DFT results

| crystal | space group | system | theory | remark | result | experimental value |
|---|---|---|---|---|---|---|
| Ti4Co | I4/m | - | r2SCAN | - | density of states within about 0.4 eV of the Fermi level 1.211 states/eV per atom | - |
| CrHfCN | Pmma | 2 + 2 superlattice | LDA | doubtful | formation energy -0.81 eV/atom | - |
| SnGeTe₂ | - | atomically thin sheet | r²SCAN+rVV10 | - | formation energy -0.02 eV/atom | - |
| orthorhombic Sc₈FeRuCo₂ | P2₁2₁2 | 2 + 2 superlattice | r2SCAN | - | mean distance from Fe to its 10 nearest neighbours 2.727 Å | - |
| cubic indium(I) bromide | Fm3̄m | - | TASK | - | hole mass (harmonic mean over directions) 0.306 m_e | - |
| zircon-type gadolinium vanadate | - | - | PBEsol+U | doubtful | hole mass (harmonic mean over directions) 4.927 m_e | - |
| tetragonal MnCoRu₄Sb₂ | P4/mmm | 1 + 1 superlattice | LDA | - | density of states within about 0.4 eV of the Fermi level 1.133 states/eV per atom; spin polarisation near the Fermi level -15.74 %; largest spin moment on one atom 3.107 μB | - |
| tetragonal CsSrSb | P4/nmm | - | HSE06 | - | lattice constant a 5.723 Å; lattice constant c 8.874 Å; density 3.911 g/cm³; mean distance to the nearest neighbour 3.515 Å; mean distance from Sr to its 4 nearest neighbours 3.335 Å | - |
| Hf2CoPd | Amm2 | - | r2SCAN | - | volume 17.0 Å³/atom | - |
| CuRuAl2 | P4/mmm | 4 + 4 superlattice | r2SCAN | - | volume 13.1 Å³/atom | - |
| orthorhombic Mo₄Ir₂PtAg | Pmm2 | - | vdW-DF-C09 | doubtful: it includes the strain energy of another functional's geometry | formation energy -0.13 eV/atom | - |
| orthorhombic Ce₂IrPtSi₂ | Imm2 | 1 + 1 superlattice | r2SCAN | - | theoretical band gap 0.00 eV | - |
| SrZnPF | P4/nmm | - | DD-r²SCANH | - | median energy of the optical transitions 5.870 eV | - |
| cubic ScAgCuIn | F4̄3m | - | PET-MAD-S 1.6 (machine-learned potential) | - | shear modulus (Hill average) 32.40 GPa; Young's modulus (Hill average) 86.09 GPa; elastic constant C11 101.3 GPa; elastic constant C12 74.85 GPa; elastic constant C44 58.09 GPa; Poisson's ratio (Hill average) 0.329 | - |
| monoclinic LiSePS | Pm | - | PBEsol | - | shear modulus (Hill average) 25.00 GPa; Young's modulus (Hill average) 61.26 GPa; highest zone-centre vibration of the computed cell 513.8 cm⁻¹; Poisson's ratio (Hill average) 0.225; longitudinal speed of sound in a polycrystal 4.588 km/s; transverse speed of sound in a polycrystal 2.733 km/s | - |
| tetragonal Sr₂OTe | P4/nmm | - | HSE06 | - | hole mass (harmonic mean over directions) 0.718 m_e | - |
| Hf2Zr2C2SeS | P-6m2 | 1 + 1 superlattice | r2SCAN | - | theoretical band gap 0.00 eV | - |
| monoclinic HfTiZr₂S₂Se₆ | Pm | 1 + 1 superlattice | HSE06+D3(BJ) | - | theoretical band gap 0.88 eV | - |
| ZrNbCN | Pmma | - | HSE06 | - | formation energy -1.16 eV/atom | - |
| Al2SbAs | P-3m1 | 2 + 2 superlattice | HSE06 | - | theoretical band gap 0.00 eV | - |
| tetragonal MoCoIr₂ | P4/mmm | - | PBEsol | - | bulk modulus 339 GPa | - |
| TlKCdO2 | I4mm | - | HSE03 | - | theoretical band gap 1.70 eV | - |
| Ta2Ni3 | P4/nmm | - | r2SCAN | - | lattice constant a 3.145 Å; lattice constant c 13.62 Å; density 13.26 g/cm³; mean distance to the nearest neighbour 2.578 Å; mean distance from Ta to its 10 nearest neighbours 2.675 Å | - |
| monoclinic SiGeS₄ | Pc | 2 + 2 superlattice | PBEsol | - | bulk modulus 24 GPa | - |
| trigonal ScAgCdP₂ | P3m1 | - | WC | - | hole mass (harmonic mean over directions) 0.156 m_e | - |
| Zr2SnPt | Amm2 | 1 + 1 superlattice | PBEsol | - | volume 20.6 Å³/atom | - |
| hexagonal PdPtTe₂ | P6̄m2 | 4 + 4 superlattice | SevenNet-l3i5 (machine-learned potential) | - | formation energy -0.31 eV/atom | - |
| triclinic LaYFe₂C₄ | P1 | 1 + 1 superlattice | PBEsol | doubtful | formation energy -0.28 eV/atom | - |
| Sc2ZnS | Cmcm | - | PBEsol | - | volume 18.0 Å³/atom | - |
| tetragonal NiPt₂Zn | P4/mmm | - | PBEsol+DMFT | - | largest lasting moment of a d shell in the paramagnet 0.383 μB; largest instantaneous moment of a d shell 1.037 μB; mass enhancement of the quasiparticles 1.714 | - |
| rhombohedral silver indium selenide | R3̄m | - | PBEsol | - | elastic constant C44 12.33 GPa; Poisson's ratio (Hill average) 0.382; longitudinal speed of sound in a polycrystal 3.698 km/s; transverse speed of sound in a polycrystal 1.616 km/s; elastic Debye temperature 194.9 K | AgInSe2 (I-42d): transverse speed of sound = 1.51 km/s (by ultrasonic resonance interference, on a polycrystal); AgInSe2 (chalcopyrite, I-42d): Debye temperature = 138 K (single crystal); AgInSe2 (tetragonal chalcopyrite, I-42d): longitudinal speed of sound = 3.296 km/s (ceramic, ultrasonic resonance interference) |
| trigonal Ti₆HfAl | P3̄m1 | 2 + 2 superlattice | PET-OMAD-S (machine-learned potential) | - | shear modulus (Hill average) 43.70 GPa; Young's modulus (Hill average) 115.4 GPa; Poisson's ratio (Hill average) 0.320; longitudinal speed of sound in a polycrystal 5.245 km/s; transverse speed of sound in a polycrystal 2.698 km/s; elastic Debye temperature 349.6 K | - |